First-principles data

## InSeS in P21/c
r2SCAN and r2SCAN+rVV10 results
highest polar longitudinal frequency: 325 cm-1

## Na4TiO4 in P-1, at 300 K
DFT-r2SCAN results
frequency below which heat is carried in 100 nm grains (50%): 79 cm-1
frequency below which heat is carried in 100 nm grains (90%): 201 cm-1

## Li3GdSb2 in P-3m1, at 300 K
DFT-r2SCAN results
cubic forces at classical thermal displacements percent of harmonic: 20
four phonon percent of heat carrying phonons scattering: 15
tunnelling percent of conductivity: 2

## CrCsCl3 in C2/c, at 300 K
r2SCAN+U+rVV10 results
median speed (heat carriers along the best direction): 1.6 km/s
median lifetime (heat carriers along the best direction): 2.2 ps

## cubic CaCsBr3, valence-band holes
r2SCAN + SOC results
Seebeck coefficient at 300 K (doping 1e+18 per cm³): 655 μV/K
Seebeck coefficient at 300 K (doping 1e+19 per cm³): 458 μV/K
Seebeck coefficient at 300 K (doping 1e+20 per cm³): 268 μV/K
Seebeck coefficient at 300 K (doping 1e+21 per cm³): 114 μV/K

## Bi2O2S in Pnnm, valence-band holes
r2SCAN + SOC results
remark: The undoped crystal's own electrons and holes change the coefficient by 10 μV/K or more up to 10¹⁸ per cm³ at 900 K, and the second set's often at heavier doping and lower temperature too. Those values hang on the gap, and on giving electrons and holes the same relaxation time. r2SCAN usually makes a gap too narrow. HSE06 gives these bands a gap of 1.25 eV
Seebeck coefficient at 300 K (doping 1e+18 per cm³): 600 μV/K
Seebeck coefficient at 300 K (doping 1e+19 per cm³): 402 μV/K
Seebeck coefficient at 300 K (doping 1e+20 per cm³): 209 μV/K
Seebeck coefficient at 300 K (doping 1e+21 per cm³): 111 μV/K

## HoTeO3Cl in Pnma
DFT-r2SCAN results
isochoric specific heat at 298 K: 0.326 J/(g K)

## hexagonal FeGe, at 600 K
DFT-r2SCAN results
remark: metallic, and in good metals electrons carry most of the heat; the lattice part leaves out scattering by electrons, so may be too high
lattice thermal conductivity: 4.2 W/(m K)
isotopically pure lattice thermal conductivity: 4.3 W/(m K)
lattice thermal conductivity in 100 nm grains: 3.5 W/(m K)
lattice thermal diffusivity: 1.5 mm²/s
isochoric heat capacity: 2.77 MJ/(m³ K)
heat capacity weighted anharmonic linewidth percent of frequency: 2.8

## PdNi3Ca3O8 in R-3m, at 300 K
r2SCAN+U results
lattice thermal conductivity: 9.5 W/(m K)
isotopically pure lattice thermal conductivity: 9.6 W/(m K)
lattice thermal conductivity in 100 nm grains: 5.8 W/(m K)
lattice thermal diffusivity: 3.4 mm²/s
isochoric heat capacity: 2.82 MJ/(m³ K)
heat capacity weighted anharmonic linewidth percent of frequency: 1.7

## Pd2LaSi2 in I4/mmm
DFT-r2SCAN results
mean phonon frequency (La): 113 cm-1
mean phonon frequency (Pd): 109 cm-1
mean phonon frequency (Si): 269 cm-1

## HfCu4Te4 in I-42m, valence-band holes
r2SCAN + SOC results
remark: The undoped crystal's own electrons and holes change the coefficient by 10 μV/K or more up to 10¹⁸ per cm³ at 900 K, and the second set's often at heavier doping and lower temperature too. Those values hang on the gap, and on giving electrons and holes the same relaxation time. r2SCAN usually makes a gap too narrow. HSE06 gives these bands a gap of 1.88 eV
highest power factor over relaxation time (300 K): 10 ×10¹⁰ W/(m K² s)
highest power factor over relaxation time (600 K): 35 ×10¹⁰ W/(m K² s)
highest power factor over relaxation time (900 K): 56 ×10¹⁰ W/(m K² s)

## TaCoSr4O8 in Cmmm, at 600 K
r2SCAN+U results
frequency below which heat is carried (50%): 66 cm-1
frequency below which heat is carried (90%): 349 cm-1

## Cs2RbBiF6 in Fm-3m
DFT-r2SCAN results
remark: has imaginary modes; without LO-TO splitting
highest zone-center phonon frequency: 469 cm-1

## NaCl-type TmSb, valence-band holes
r2SCAN + SOC results
remark: The undoped crystal's own electrons and holes change the coefficient by 10 μV/K or more up to 10²¹ per cm³ at 300 K, up to 10²¹ at 600 K and up to 10²¹ at 900 K, and the second set's often at heavier doping and lower temperature too. Those values, of which some even have their sign reversed, hang on the overlap, and on giving electrons and holes the same relaxation time. r2SCAN can close a real gap. In the DFT code and without spin-orbit coupling, HSE06 gives these bands no gap
highest power factor over relaxation time (300 K): 0.028 ×10¹⁰ W/(m K² s)
highest power factor over relaxation time (600 K): 0.18 ×10¹⁰ W/(m K² s)
highest power factor over relaxation time (900 K): 0.55 ×10¹⁰ W/(m K² s)

## DyAgSe2 in P212121
DFT-r2SCAN results
strongest infrared line: 123 cm-1
strongest infrared line's intensity: 222 km/mol
total infrared intensity: 917 km/mol
highest polar longitudinal frequency: 208 cm-1

## marcasite-type RuTe2 in Pnnm
DFT-r2SCAN results
energy above hull: 0.0 meV/atom
cohesive energy: 4.01 eV/atom
density: 8.53 g/cm³
formation energy with spin-orbit coupling: -0.387 eV/atom
measured: RuTe2 (Pa-3): formation enthalpy = -121.1 kJ/mol (powder, 298.15 K, Knudsen effusion mass spectrometry at 860-1030 K); RuTe2 (pyrite, Pa-3): density = 9.066 g/cm³